GFN1-xTB (tight binding) predicts that Co3NiSi8 in R-3m ((0001) in-plane biaxial strain of +3%) has a volume per atom of 14.4 Å³/atom. r²SCAN predicts that rock-salt niobium(IV) carbide in Fm-3m has a volume per atom of 11.2 Å³/atom. Measurements on it find a volume of 11.16 Å³/atom (diffraction). rev-vdW-DF2 predicts that hexagonal Ge2Sb2Te5 in P-3m1 has a volume per atom of 30.1 Å³/atom. rigid-ion Morse (force field) gives ilmenite-type manganese metastannate (uniaxial strain ∥ [1-100]: +1.5%) a volume per atom of 12.2 Å³/atom. In the lab, unstrained MnSnO3 (R-3) shows a volume of 12.02 Å³/atom (diffraction). PBE+U gives LaMn6CoO12 in C2/m a volume per atom of 10.8 Å³/atom. PET-MAD-S 1.6 (machine-learned potential) predicts that Sc5In2N7 in Immm (Immm order with 48% unlike pairs) has a volume per atom of 11.7 Å³/atom. GGA-PBEsol predicts that Fe2Au3Ni3 in Pmmm has a volume per atom of 13.3 Å³/atom. MACE-MPA-0 (machine-learned potential) predicts that Cs2InBiF6 in Fm-3m has a volume per atom of 24.2 Å³/atom. rev-vdW-DF2 gives thallous chloride in Cmcm a volume per atom of 30.5 Å³/atom. Measurements on TlCl (Pm-3m) find a volume of 29.68 Å³/atom (diffraction). PBEsol+D3(BJ) predicts that rutile-type silicon dioxide has a volume per atom of 7.8 Å³/atom. As measured, SiO2 (P42/mnm) has a volume of 7.77 Å³/atom (300 K, diffraction). PET-OMat-S (machine-learned potential) gives nickel monosilicide in Pmmn (uniaxial strain ∥ [010]: +0.5%) a volume per atom of 11.6 Å³/atom. Measurements on unstrained NiSi (Pnma) find a volume of 12.09 Å³/atom (diffraction). PET-OMat-S (machine-learned potential) gives MgHgZnO3 in Cm (at p = 8 GPa) a volume per atom of 13.2 Å³/atom. DFT-LDA gives titanium(IV) sulfide in P-3m1 a volume per atom of 17.2 Å³/atom. Experiment gives it a volume of 19.14 Å³/atom (diffraction). PET-MAD-S 1.6 (machine-learned potential) predicts that Mg3AsH3 in Pm-3m has a volume per atom of 17.1 Å³/atom. PET-OMat-S (machine-learned potential) predicts that La2ZnVO6 in P4/mmm has a volume per atom of 12.3 Å³/atom. optB88-vdW gives FeCo4Ni in P3m1 ((0001) in-plane biaxial strain of -0.5%) a volume per atom of 10.8 Å³/atom. EAM (force field) predicts that NiFe in Fmmm (uniaxial strain ∥ [100]: -2%) has a volume per atom of 11.2 Å³/atom. When unstrained NiFe (P4/mmm) is measured, the volume is 11.49 Å³/atom (diffraction). MACE-MPA-0 (machine-learned potential) gives CoNiSn8 in C222 a volume per atom of 23.0 Å³/atom. revTPSS gives In3GaS6 in R3 (-3% biaxial strain in the (0001) plane) a volume per atom of 20.6 Å³/atom. PET-OMat-S (machine-learned potential) predicts that CrTi2ZrN4 in P2/m has a volume per atom of 10.1 Å³/atom. PET-MAD-S 1.6 (machine-learned potential) gives 2H-copper(I) gallium oxide ((0001) in-plane biaxial strain of -1.5%) a volume per atom of 10.6 Å³/atom. Experiment gives unstrained CuGaO2 (R-3m) a volume of 11.32 Å³/atom (diffraction). PET-OMat-S (machine-learned potential) gives RuCo3 in C2/m a volume per atom of 11.6 Å³/atom. PET-OMat-S (machine-learned potential) gives LiCs3BrICl2 in P4/mmm a volume per atom of 46.0 Å³/atom. WC gives LaCu2 in P6/mmm (at p = 1 GPa) a volume per atom of 19.7 Å³/atom. In the lab, LaCu2 (P6/mmm) at ambient pressure shows a volume of 20.76 Å³/atom (diffraction).